First-principles data

compound  space group  system  functional  remark  result  observed
beta-Si3N4(0001) surface  -  7.3 Å thick film  r2SCAN meta-GGA  -  ionization energy 6.02 eV  -
monoclinic AlGaInN3  Cm  -  DFT (PBE)  -  lattice parameter a 12.23 Å; lattice parameter b 3.294 Å; cell parameter along the c axis 7.855 Å; density ρ 5.514 g cm⁻³; average nearest-neighbor distance 1.958 Å; conventional unit cell angle β 105.1 deg  -
tetragonal Fe2CsSiAs(100) surface  I4mm  5.5 Å thick film  DFT (PBE)  -  electron work function 2.25 eV  -
trigonal ordered W0.5Mo0.5Se1.5Te0.5  P3m1  Bi at the W position, 1 in every 4 substituted  SCAN  doubtful: it includes the strain energy of another functional's geometry  substitutional energy 4.41 eV  -
orthorhombic SnSeS(110) surface  Imma  10.8 Å thick film  HSE06@PBE  -  calculated bandgap 1.29 eV  SnSeS (alloy, P-3m1): band gap = 1.59 eV (nanostructure, diffuse reflectance)
trigonal TiTa2C3(10-10) surface  P-3m1  5.4 Å thick film  DFT (PBE)  -  near-Fermi-level density of states (DOS, window half-width ≈ 0.2 eV) 0.624 states/eV per atom  -
PdAg2  Immm  (001) surface, 4.3 Å film  EAM (force field)  -  surface energy σ 1.16 J/m^2  -
InAlP2  P-4m2  (100) surface, 10.0 Å film  HSE06@PBE  -  calculated bandgap 1.62 eV  In0.5Al0.5P (zincblende random alloy, F-43m): smallest direct gap = 2.6 eV (film, low-temperature optical absorption)
SnGeO4  P-421m  V substituting for Sn, 25% V  DFT (PBEsol)  -  total spin magnetic moment of the cell 1 Bohr magnetons; maximum spin magnetic moment on a single atom 0.949 Bohr magnetons  -
trigonal Al3Cu2  P-3m1  Ge at the Al position (11-fold site), +1.6% (0001) epitaxial strain, dopant fraction 1/27  DFT-LDA  doubtful: it includes the strain energy of another functional's geometry  substitutional energy 0.83 eV  -
β-AlNi(110) surface  -  16.4 Å thick film  r2SCAN meta-GGA  doubtful: it includes the strain energy of another functional's geometry  surface energy σ 1.82 J/m^2  -
marcasite-type NiSb2  -  neutral vacancy on the Sb sublattice, simulation box of 24 atoms  DFT (PBE)  -  mean outward relaxation of the nearest neighbours around the defect 0.077 Å; maximum change in position of a host atom 0.187 Å  -
CuTaS3  Pnma  (001) surface, 17.5 Å film  DFT (PBEsol)  -  conduction band minimum below the vacuum level 5.22 eV  -
Ta2O5  Cmmm  -  optB88-vdW  doubtful: it includes the strain energy of another functional's geometry  formation energy per atom -3.15 eV atom⁻¹  Ta2O5 (β, orthorhombic): formation enthalpy = -2045.3 kJ/mol
cubic Li2LuMg(110) surface  Fm-3m  5.0 Å thick film  DFT (PBE)  -  surface energy σ 0.62 J/m^2  -
rhombohedral ordered Ga0.25Al0.75P0.25As0.75  R3m  Zn at the Ga position, 1 in every 4 substituted  DFT (PBEsol)  doubtful: it includes the strain energy of another functional's geometry  substitutional energy 0.94 eV  -
orthorhombic PdSeS(010) surface  Pca2_1  11.4 Å thick film  optB88-vdW  -  conduction band minimum below the vacuum level 4.54 eV  -
cubic TiSrO3  -  neutral vacancy on the Ti sublattice, simulation box of 40 atoms  DFT (PBE)  doubtful: the moment doesn't fit the electron count, so bands are partly filled on this k-mesh  total spin magnetic moment of the cell 3.333 Bohr magnetons; maximum spin magnetic moment on a single atom 0.400 Bohr magnetons  -
monoclinic BiSb3S2Te4(010) surface  Cm  8.3 Å thick film  HSE03  -  calculated bandgap 1.28 eV  -
BP  -  (110) film, approximately 10 Å thick, with As on the outermost P sites  DFT (PBE)  -  conduction band minimum below the vacuum level 4.70 eV  -
tetragonal Os2LaSi2(100) surface  I4/mmm  6.3 Å thick film  WC  doubtful: it includes the strain energy of another functional's geometry  surface energy σ 2.45 J/m^2  -
LaSiGeTaO8  I-4m2  (100) surface, 10.4 Å film  DFT (PBEsol)  -  ionization energy 6.94 eV  -
monoclinic PtSnS2Se2  Pm  sheet, 1L  GLLB-SC  doubtful  effective mass of electrons 0.52 m_e  -
hexagonal VMoS4  P-6m2  neutral vacancy on the vanadium sublattice, simulation box of 24 atoms  DFT (PBE)  -  near-Fermi-level density of states (DOS, window half-width ≈ 0.4 eV) 0.296 states/eV per atom; total spin magnetic moment of the cell 0.004 Bohr magnetons; maximum spin magnetic moment on a single atom 0.000 Bohr magnetons  -
tetragonal MgTe3(100) surface  P-42_1m  15.5 Å thick film  RPBE  doubtful: it includes the strain energy of another functional's geometry  surface energy σ -0.35 J/m^2  -
trigonal AlGa2N3(11-20) surface  P3m1  6.3 Å thick film  DFT-LDA  -  conduction band minimum below the vacuum level 4.21 eV  -
Hf2Au  I4/mmm  Ti substituting for Hf, under -0.75% of biaxial strain in the (001) plane, 1 in 18  DFT (PBEsol)  -  near-Fermi-level density of states (DOS, window half-width ≈ 0.4 eV) 0.501 states/eV per atom  -
hexagonal ordered W0.5Mo0.5N  P6_3/mmc  C at the N position, 1 in every 16 substituted  AM05  -  near-Fermi-level density of states (DOS, window half-width ≈ 0.4 eV) 0.389 states/eV per atom  -
Si3GeN4O2  P1  -  DFT (PBE)  -  highest Γ-point phonon frequency of the simulation cell 1021 cm⁻¹; mixing energy relative to Ge2N2O and Si2N2O in the Imm2 structure 7.838 meV/atom  -
orthorhombic ordered In0.5Al0.25Ga0.25As0.75Sb0.25  Pmm2  -  PET-MAD-S 1.6 (machine-learned potential)  -  Hill-averaged shear modulus G_H 30.00 GPa; Hill-averaged Young's modulus 76.50 GPa; highest Γ-point phonon frequency of the simulation cell 334.0 cm⁻¹; mixing energy relative to In2Ga2As3Sb and In2Al2As3Sb in the Pmm2 structure -9.924 meV/atom; ν_H 0.275; Vickers hardness (empirical model) 4.530 GPa  -
rutile SnO2  P42/mnm  (001) surface, 4.8 Å film  SCAN  -  calculated minimum direct band gap 1.141 eV  bulk SnO2 (rutile, P42/mnm): band gap = 3.62 eV (298 K)
monoclinic ordered Ga0.5Al0.5As0.5P0.5(010) surface  Cm  5.9 Å thick film  r2SCAN meta-GGA  -  conduction band minimum below the vacuum level 4.92 eV  -